Simulation summary

crystal & symmetry & system & measured & functional & remark & result \\
\hline
boron nitride & P-6m2 & - & - & vdW-DF & doubtful & orientationally averaged effective hole mass (harmonic average) 0.992 mₑ \\
Ta₂WCN₂ & No. 6 & - & - & DFT-r2SCAN & - & formation enthalpy -0.77 eV/atom \\
Co$_{3}$PtPd$_{8}$Ni$_{4}$ & R3m & - & - & DFT-PBEsol & - & V/N 13.0 Å³ per atom \\
WSSe & - & two-dimensional structure, isotropic in-plane strain of +2% & - & DFT-r2SCAN & - & min. optical phonon freq. at Γ (imag. as negative) 199.4 1/cm \\
wurtzite InN & P63mc & -2.25% biaxial strain in the (11-20) plane, other dimensions held & - & DFT-PBEsol & - & E(ε) − E(0) 16.13 meV per atom; direction-averaged in-plane stress σ$_{ip}$ (positive for tension) -7.499 GPa \\
lanthanum monoselenide & Fm-3m & using the LaS cell parameters & unstrained LaSe (Fm-3m): bulk modulus = 74 GPa & CHGNet 0.3.0 (machine-learned potential) & - & B$_{0}$ 113 GPa \\
ZnZrO$_{2}$Se & P4/mmm & - & - & DFT-PBE & - & DOS within ~0.2 eV of E$_{F}$ 0.277 states/eV per atom \\
Ba$_{3}$Hg$_{3}$As$_{2}$P & P-6 & - & - & PET-OMat-S (machine-learned potential) & - & formation enthalpy -0.65 eV/atom \\
Re$_{3}$WS$_{4}$Se$_{4}$ & - & two-dimensional structure & - & DFT-PBE & doubtful & vacuum work function 3.89 eV \\
Sb3Ga3N4As2 & P3m1 & - & - & LDA+SOC & - & DOS within ~0.4 eV of E$_{F}$ 0.303 states/eV per atom \\
simple cubic antimony & - & at 0.5 GPa & Sb (Pm-3m) at ambient pressure: volume = 31.55 Å³/atom (diffraction) & DFT-r2SCAN & - & V/N 29.2 Å³ per atom \\
B2 LiAg & - & -2% [110] uniaxial strain & - & PET-OMat-S (machine-learned potential) & without LO-TO splitting & highest optical phonon frequency at Γ 313 1/cm \\
SnGeS4 & - & sheet, -1% uniaxial strain in its plane, at right angles to a shortest lattice vector & - & HSEsol & - & ionization potential 7.18 eV \\
Nb2W2Se7Te & Cm & +3% biaxial strain in the (100) plane & - & GFN1-xTB (tight binding) & - & DOS within ~0.4 eV of E$_{F}$ 0.558 states/eV per atom; E(ε) − E(0) 11.24 meV per atom; direction-averaged in-plane stress σ$_{ip}$ (positive for tension) 2.995 GPa \\
NbMo$_{3}$N$_{4}$ & P-3m1 & - & - & DFT-r2SCAN & doubtful: it includes the strain energy of another functional's geometry & formation enthalpy -0.64 eV/atom \\
La3NbO7 & Cmmm & - & - & SevenNet-0 (machine-learned potential) & - & B$_{0}$ 134 GPa \\
ordered Sn$_{0.125}$Si$_{0.375}$Ge$_{0.5}$ & P3m1 & +1.2% isotropic strain within the (0001) plane & - & DFT-PBE & - & V/N 24.4 Å³ per atom \\
Ti$_{4}$GeC$_{3}$ & P-43m & - & - & GFN1-xTB (tight binding) & - & V/N 15.0 Å³ per atom \\
PbZn$_{4}$S$_{5}$ & R3m & - & - & SevenNet-0 (machine-learned potential) & - & V/N 22.4 Å³ per atom \\
GeMgSeTe & P4/mmm & - & - & DFT (LDA) & - & V/N 22.9 Å³ per atom \\
Ba$_{2}$ZrNbO$_{6}$ & P4/mmm & - & - & DFT-PBE & - & B$_{0}$ 158 GPa \\
ordered Sn$_{0.5}$Ge$_{0.5}$Se$_{0.75}$Te$_{0.25}$ & Pm & -0.75% isotropic strain within the (001) plane & - & DFT-PBE & - & computed E$_{g}$ 0.35 eV \\
Re$_{3}$B & Cmcm & - & - & WC & - & DOS within ~0.2 eV of E$_{F}$ 0.559 states/eV per atom \\
cubic perovskite potassium cobalt trifluoride & - & - & density = 3.821 g/cm³ (cubic perovskite, 298 K, X-ray density), a = 4.07 Å & DFT-PBE & not the ground state & density 3.735 g/cm^3; average nearest-neighbor distance ⟨d$_{NN}$⟩ 2.220 angstrom; unit-cell parameter a 4.100 angstrom; mean distance between the cobalt site and the 6 closest atoms 2.050 angstrom \\